DFT results

Within PW91, a (100)-oriented Ag₂CuSn surface in P2₁/m (d_slab = 14.6 Å) (remark: doubtful: it includes the strain energy of another functional's geometry) is found to have a specific surface energy of 0.54 J/m^2.
Hf substituting for Bi (site 2 of 3) in Bi3SbTe6 in R3m (1 in 12) was studied in rVV10, where its substitution energy E_sub equals -0.80 eV.
Within PBE, a neutral vacancy on the Te sublattice (next to 1 Bi and 2 Sc) in a sheet of BiScSeTe₂ (supercell of 20 atoms) (remark: doubtful) is found to have a valence band maximum below the vacuum level of 4.82 eV.
Te substituting for Br in a sheet of NiBr2 (1 in 24) was studied in HSE06 (remark: doubtful), where its valence band maximum below the vacuum level equals 6.48 eV.
a (001)-oriented S surface in Pm3̄m (d_slab = 15.2 Å) was studied in PBEsol (remark: doubtful: the cells may differ in a second way, such as a distortion that only some of them made, so their differences needn't come from the stated change), where its density of states within about 0.2 eV of the Fermi energy equals 0.457 states/eV per atom.
a (110)-oriented HfTi₂N₃ surface in I4/mmm (d_slab = 6.5 Å) was studied in PET-OMAD-S (machine-learned potential), where its specific surface energy equals 1.35 J/m^2.
The (11-20) surface of WSiC2 in P63mc (4.7 Å film) was studied in r²SCAN, where its work function φ equals 4.70 eV.
a (001)-oriented monoclinic HfO₂ surface (d_slab = 10.5 Å) was studied in PBE (remark: doubtful: the cells may differ in a second way, such as a distortion that only some of them made, so their differences needn't come from the stated change), where its valence band maximum below the vacuum level equals 7.16 eV.
Within PBEsol, ScAl₂InN₄ in R3̄m is found to have a mean atomic volume of 10.1 A^3/atom.
B2 YRh in Pm3̄m was studied in PBEsol, where its density of states within about 0.2 eV of the Fermi energy equals 0.527 states/eV per atom.
Cl substituting for Br in a sheet of Y2C2IBr (1 in 4) was studied in vdW-DF2, where its substitution energy E_sub equals -0.47 eV.
A thin (001)-oriented layer of NiSi (roughly 9 Å in thickness, outermost Ni sites occupied by Ir) was studied in LDA, where its work function φ equals 5.09 eV.
The (110) surface of chalcopyrite CuInS2 in I-42d (7.8 Å film) was studied in LDA, where its CBM depth below vacuum equals 4.52 eV. Experimentally, CuInS2 (chalcopyrite, I-42d) has an electron affinity of 4.04 eV.
Within PBEsol, a (100)-oriented LaRuSi₃ surface in I4mm (d_slab = 8.5 Å) is found to have a computed E_gap of 0.00 eV. Measurements on bulk LaRuSi3 (I4mm) find a band gap of 0 eV (a metal, no gap).
Within RPBE, PdPt₂Ni₃Ge₂Si in Pm is found to have an E_form of -0.43 eV/atom.
a (010)-oriented PtNiCu₂ surface in C2/m (d_slab = 5.3 Å) was studied in PBEsol, where its average nearest-neighbor distance equals 2.453 Å, its vertical distance between the film's topmost and bottommost nuclei equals 3.845 Å and its minimum nearest-neighbour distance equals 2.438 Å.
SiGe7 in P-43m was studied in LDA, where its GH equals 57.42 GPa, its E_Hill equals 137.8 GPa, its mixing energy relative to Si and Ge in the Fd3̄m structure equals 5.907 meV per atom, its Poisson's ratio (Hill) equals 0.200, its theoretical Vickers hardness (Hv, empirical model) equals 8.670 GPa and its longitudinal sound velocity vl (polycrystalline) equals 5.438 km/s.
Within r²SCAN, an ultrathin sheet of Mo₃NbV₂S₁₂ (remark: doubtful) is found to have a density of states within about 0.4 eV of the Fermi energy of 0.431 states/eV per atom.
Within r²SCAN, a neutral Al-on-Ta antisite in TiTa₂NbAl₁₂ in Pmmm (supercell of 32 atoms) is found to have a density of states within about 0.4 eV of the Fermi energy of 0.274 states/eV per atom.
Within PET-OMat-S (machine-learned potential), Mn₂Fe₂Co in C2/m is found to have a mean atomic volume of 11.2 A^3/atom.
A neutral vacancy on the O sublattice (next to 1 Ga and 2 Si) in Ga₂Al₂SiO₈ in C2/m (26-atom host supercell, chemical potentials taken from the elemental phases) was studied in PBE (remark: doubtful: it includes the strain energy of another functional's geometry), where its E_form equals 4.37 eV.
Within PBE+D3, a (110) film of ZnSe (about 12 Å thick) is found to have a CBM depth below vacuum of 3.81 eV.
Within PBEsol, a (100)-oriented LaTaO₄ surface in I4̄m2 (d_slab = 10.0 Å) is found to have a computed E_gap of 2.33 eV.
Within HSE06@PBE, an ultrathin sheet of WMoO₄ in Cm (1 monolayer) is found to have a valence band maximum below the vacuum level of 6.91 eV.